According to PET-MAD-S 1.6 (machine-learned potential), intermetallic Zn2LaPtGa in I4mm, No. 107 (remark: without LO-TO splitting) has a highest zone-center phonon frequency of 205 cm-1. As measured, Pb0.5Sn0.5Te (alloy, cubic rocksalt, Fm-3m) has a highest zone-centre phonon of 29.04 cm⁻¹ (5 K, inelastic neutron scattering). At the SevenNet-0 (machine-learned potential) level, the lead tin telluride PbSnTe2 in R3m, No. 160 (remark: without LO-TO splitting) shows a highest zone-center phonon frequency of 127 cm-1. At the r2SCAN meta-GGA level, the cadmium zinc aluminum oxide CdZnAl4O8 in F-43m, No. 216 (remark: without LO-TO splitting) shows a highest zone-center phonon frequency of 841 cm-1. At the DFT (PBEsol) level, the calcium silver selenide CaAg2Se2 in P-3m1, No. 164 (remark: without LO-TO splitting) shows a highest zone-center phonon frequency of 190 cm-1. According to HSE06+D3, GeS2 in Ibam (on the lattice of SiS2) (remark: without LO-TO splitting) has a highest zone-center phonon frequency of 482 cm-1. At the r2SCAN meta-GGA level, the sodium gallium arsenide NaGaAs in C2/m, No. 12 (remark: without LO-TO splitting) shows a highest zone-center phonon frequency of 263 cm-1. At the PET-OMat-S (machine-learned potential) level, Ti2NbSi2 in P4/mbm (-3% uniaxial strain along [110]) (remark: without LO-TO splitting) shows a highest zone-center phonon frequency of 488 cm-1. At the PET-OMAD-S+D3(BJ) (machine-learned potential) level, the aluminum selenide AlSe in R-3m, No. 166 (remark: without LO-TO splitting) shows a highest zone-center phonon frequency of 456 cm-1.